DFT results

r²SCAN predicts that a (100)-oriented Ta₂Nb surface (#139) (11.5 Å film) has a work function of 3.66 eV. r²SCAN+rVV10 predicts that a sheet of ZnTeMoO6 (P21212) (2 layers) has an electron affinity of 4.88 eV. HSE gives the Lu_{Ag} defect in chalcopyrite silver indium sulfide (#122) (12.5% Lu) a computed widest gap near the Fermi level of 1.218 eV and a computed gap between filled and empty levels of 0.000 eV. In the lab, undoped AgInS2 (I-42d) shows a band gap of 1.87 eV (300 K). BEEF-vdW predicts that the Te_{Bi}⁰ defect in LiGeBiTe₃ (#156) (24-atom cell, from the pure elements) (remark: doubtful: it includes the strain energy of another functional's geometry) has a formation energy of 1.38 eV. GGA-PBEsol predicts that Nb₂V₂C₃ (#12) has a density of states within about 0.4 eV of the Fermi level of 0.494 states/eV per atom. r²SCAN gives the Bi_{Ti} defect (site 2 of 5) in Ti₅V₃Al₂N₆ (#156) (5% Bi) a lattice constant a of 2.958 Å, a lattice constant c of 23.45 Å and a change in volume per atom of 2.328 %. GGA-PBEsol predicts that Sn2CdPb2SeTe4 (Amm2) (remark: doubtful: the cell and its end members may not have kept one structure) has an energy of mixing from Sn2Pb3SeTe4 and Sn2Cd3SeTe4 in the I4/mmm structure of 6.891 meV/atom. MACE-MPA-0 (machine-learned potential) predicts that In5P4Sb (Imm2) has a volume of 28.2 Å³/atom. GGA-PBEsol predicts that Ag₃BrI₂ (#44) has a transverse speed of sound in a polycrystal of 0.995 km/s and an elastic Debye temperature of 106.0 K. DFT-LDA predicts that S substituting for P in Ag2PO4 (Fddd) (1 in 6) (remark: doubtful: it includes the strain energy of another functional's geometry) has a substitution energy of 2.33 eV. r²SCAN gives a (100)-oriented ordered In₀.₆Ga₀.₄P₀.₂Sb₀.₈ surface (#44) (8.8 Å film) a surface energy of 0.43 J/m2. r²SCAN predicts that the Ge_{B} defect (5-fold site) in magnesium tetraboride (MgB₄) (#62) (1 in 32) has a lattice constant a of 5.532 Å, a lattice constant b of 4.483 Å, a lattice constant c of 7.468 Å, a mean distance from the doped site to its 5 nearest neighbours of 2.057 Å and a change in volume per atom of 4.223 %. r²SCAN predicts that the Ru_{Nb} defect in A15 triniobium aluminide (#223) (1 in 24) has a density of states within about 0.4 eV of the Fermi level of 1.097 states/eV per atom. rev-vdW-DF2 predicts that Zr₂AuZn (#123) (remark: doubtful: it includes the strain energy of another functional's geometry) has a formation energy of -0.40 eV/atom. r²SCAN predicts that Sr₂NiCu (#194) has a density of states within about 0.2 eV of the Fermi level of 0.753 states/eV per atom. DFT-LDA predicts that ZnCo₁₁Al₆Si₁₂ (#157) has a density of states within about 0.4 eV of the Fermi level of 0.254 states/eV per atom.